Calculated properties

## tetragonal C3HfZr2 in I4/mmm, #139
optB88-vdW results
density of states within about 0.2 eV of the Fermi level: 0.138 states/eV per atom

## vacancy-ordered double perovskite cesium hexachlorostannate in Fm-3m, #225, +1% (001) biaxial strain, out-of-plane dimension fixed
r2SCAN results
electron effective mass: 0.63 electron masses

## fluorite-type PtSn2 in Fm-3m
SCAN results
density of states within about 0.2 eV of the Fermi level: 0.291 states/eV per atom
mean Fermi velocity: 9.233 10⁵ m/s

## orthorhombic Cu2TaTi in Pmmm, #47
r2SCAN results
volume: 14.4 Å³ per atom

## O3-NaRhO2 in R-3m
PBEsol results
remark: without LO-TO splitting
highest zone-center phonon: 517 cm⁻¹

## tetragonal Al4As3Sb in I-42m, #121
MS2 results
remark: doubtful: it includes the strain energy of another functional's geometry
formation energy: -0.49 eV per atom

## monoclinic thallium bismuth telluride (TlBiTe2) in C2/m, #12
PET-OMAD-S (machine-learned potential) results
bulk modulus: 32 GPa

## hexagonal AlCu in P6_3/mmc, #194
PBEsol results
volume: 13.3 Å³ per atom
observed: AlCu (C2/m): volume 14.03 Å³/atom (diffraction)

## L12 GeNi3 in Pm-3m, #221, fixed Ni3Si cell
r2SCAN results
remark: doubtful: the average over energy may be far from the value at the Fermi level itself, and can even change the other way
density of states within about 0.2 eV of the Fermi level: 0.531 states/eV per atom
mean Fermi velocity: 1.625 10⁵ m/s

## tetragonal BGeLiO4 in I-4, #82, +0.8% equibiaxial strain in (001)
PBEsol results
strain normal to the (001) plane: -0.803 %

## hexagonal LiPt in P-6m2, #187
r2SCAN results
resistivity times mean free path, ρλ (along c): 33.18 10⁻¹⁶ Ω m²

## trigonal BeCdSSe in P3m1, #156, -1.2% equibiaxial strain in (0001)
PBEsol results
volume: 20.2 Å³ per atom

## cubic F8Hg3Pb in Pm-3m, #221
PBEsol results
mean electronic relative permittivity: 4.015
long-wavelength refractive index (mean over directions): 2.004
birefringence (extraordinary less ordinary index): 0.000

## L12 Pd3Sn in Pm-3m
PBEsol results
shear modulus (Hill average): 67.74 GPa
Young's modulus (Hill average): 180.5 GPa
elastic constant C11: 246.8 GPa
elastic constant C12: 146.0 GPa
elastic constant C44: 82.57 GPa
Poisson's ratio (Hill average): 0.333

## cubic barium chloride
PBEsol results
remark: doubtful
electron effective mass: 0.89 electron masses

## fcc silver
PW91 results
volume: 17.8 Å³ per atom
observed: volume 17.05 Å³/atom (293 K, diffraction)